Computed values

GAM predicts that Ti2TaNbNi2Al10 (space group I4/mmm) has a heat of formation of -0.29 eV per atom.

DFT-PBEsol gives CuTe8V4 (space group F-43m) a heat of formation of -0.29 eV per atom.

DFT-PBEsol gives As3Cd2PPbSn (space group P1) a largest Sn–ligand distance in the first coordination shell of 2.627 Å.

DFT-PBEsol predicts that Co8Pt (space group I4/mmm) (-0.5% uniaxial strain along [110]) has an average transverse strain of 0.187 %.

DFT (LDA) predicts that CrIr6Mo (space group P4/mmm) has a net magnetic moment μ of 0.23 μB/atom.

PET-OMat-S (machine-learned potential) predicts that Fe2Mn3Ni2Pt (space group R3m) has an elastic tensor component C44 of 61.71 GPa, a Hill-averaged Poisson ratio of 0.254, a polycrystalline longitudinal sound velocity of 4.706 km s⁻¹, a polycrystalline transverse sound velocity of 2.701 km s⁻¹ and a Debye temperature from elastic wave velocities of 390.8 K.

mBEEF gives NpP (space group Pm-3m) a heat of formation of -0.39 eV per atom.

MACE-MPA-0 (machine-learned potential) predicts that GeInLi (space group F-43m) (on the lattice of LiInSn) has a modulus of rigidity (Hill average) of 11.80 GPa, an aggregate Young's modulus Y (VRH) of 28.19 GPa, an elastic tensor component C11 of 30.90 GPa, an elastic tensor component C12 of 7.61 GPa, an elastic tensor component C44 of 11.90 GPa and a Hill-averaged Poisson ratio of 0.195.

DFT-HSE06 predicts that InPb2 (space group I4/mmm) has a lowest optical phonon frequency at Γ (imaginary shown as negative) of 31.89 cm-1.

DFT-PBEsol predicts that Br6OsTl (space group R-3m) (-0.75% uniaxial strain along [11-20]) (remark: doubtful) has a harmonic average of the effective mass of holes over crystal directions of 1.180 mₑ.

mBEEF predicts that C12H8N2Se4 (space group P-1) (remark: doubtful: it includes the strain energy of another functional's geometry) has a heat of formation of 0.13 eV per atom.

DFT-PBEsol gives Mn2NiW (space group P4/mmm) (remark: without LO-TO splitting) a maximum zone-center phonon frequency (no LO-TO splitting) of 286 cm-1.

HSE12s+SOC predicts that fergusonite LuNbO4 (space group C2/c) (-2% uniaxial strain along [010]) (remark: doubtful) has an electron effective mass of 1.46 mₑ.

DFT-HSE06 predicts that NiAs-type NbS (space group P63/mmc) (-2.25% uniaxial strain along [11-20], other dimensions held) has an electronic DOS in a window of about ±0.2 eV centered on the Fermi energy of 0.538 states/eV per atom, a mean Fermi velocity ⟨vF⟩ of 6.584 10⁵ m/s, a strain energy of 6.661 meV per atom and a uniaxial normal stress (compression negative) of -6.476 GPa.

B1WC gives Ga2GeO6Zn (space group P-3m1) a calculated band-gap energy of 0.76 eV.

SevenNet-0 (machine-learned potential) gives BaSrNiSbO6 (space group F-43m) a V/N of 13.4 Å³ per atom.

rev-vdW-DF2 predicts that Mo2Te6Ti (space group C2/m) has an electronic DOS in a window of about ±0.2 eV centered on the Fermi energy of 0.428 states/eV per atom.

BEEF-vdW predicts that YReFe4 (space group F-43m) has a net magnetic moment μ of 1.49 μB/atom.

DFT-r2SCAN gives AlBr2I (space group C2/m) (remark: doubtful: it includes the strain energy of another functional's geometry) a heat of formation of -1.22 eV per atom.

OFR2 gives CoNi2In3 (space group P4/mmm) an electronic DOS in a window of about ±0.2 eV centered on the Fermi energy of 0.554 states/eV per atom, an electron spin polarization in an energy window around EF of -9.32 % and a largest on-site spin moment of 0.712 μB.

WC gives γ′-Co4N (at 4 GPa) a V/N of 9.9 Å³ per atom.

DFT-r2SCAN predicts that BaCl2HgO2Pb (space group Cm) (on the lattice of BaPbHgO2Br2) has a Debye temperature from elastic wave velocities of 147.6 K.

DFT-HSE06 gives CoPd7 (space group Fm-3m) an electronic DOS in a window of about ±0.2 eV centered on the Fermi energy of 0.485 states/eV per atom, an electron spin polarization in an energy window around EF of -67.28 %, a modulus of rigidity (Hill average) of 61.44 GPa, an aggregate Young's modulus Y (VRH) of 164.3 GPa, an elastic tensor component C11 of 220.4 GPa and an elastic tensor component C12 of 142.5 GPa.

DFT-PBEsol gives Fe5Ga (space group C2/m) (spins ferromagnetic) a net magnetic moment μ of 1.84 μB/atom.

DFT-HSE06 gives BaBiNaO6Ti (space group F-43m) (-1% biaxial strain in the (001) plane) a strain energy of 3.201 meV per atom and an avg. in-plane stress (+ = tension) of -3.636 GPa.

DFT-PBEsol predicts that AuCuIn2 (space group P3m1) has an electronic DOS in a window of about ±0.2 eV centered on the Fermi energy of 0.401 states/eV per atom.

Experiment gives MnPd3 (I4/mmm) an ordered moment of 4 μB (for Mn, give or take 0.2, by neutron diffraction, on a polycrystal). DFT-r2SCAN gives D023 MnPd3 (-2% biaxial strain in the (100) plane) an electronic DOS in a window of about ±0.2 eV centered on the Fermi energy of 0.703 states/eV per atom, an electron spin polarization in an energy window around EF of -27.28 %, a largest on-site spin moment of 4.170 μB, a strain energy of 6.137 meV per atom and an avg. in-plane stress (+ = tension) of -3.527 GPa.

rVV10 predicts that C6H8As2 (space group P21/c) (at 4 GPa) has a V/N of 9.0 Å³ per atom.

DFT-PBEsol gives Co8Fe (space group I4/mmm) (+2% uniaxial strain along [100]) a calculated band-gap energy of 0.00 eV.

DFT-PBEsol gives inverse perovskite InLa3N (+4.5% biaxial strain in the (001) plane, other dimensions held) a calculated band-gap energy of 0.00 eV.

HSE12 gives BaTeF6 (space group C2/m) a calculated direct band gap of 6.026 eV.

optB88-vdW predicts that anti-La2O3-type Mg3N2 (+1.5% biaxial strain in the (11-20) plane) has an electron effective mass of 0.16 mₑ.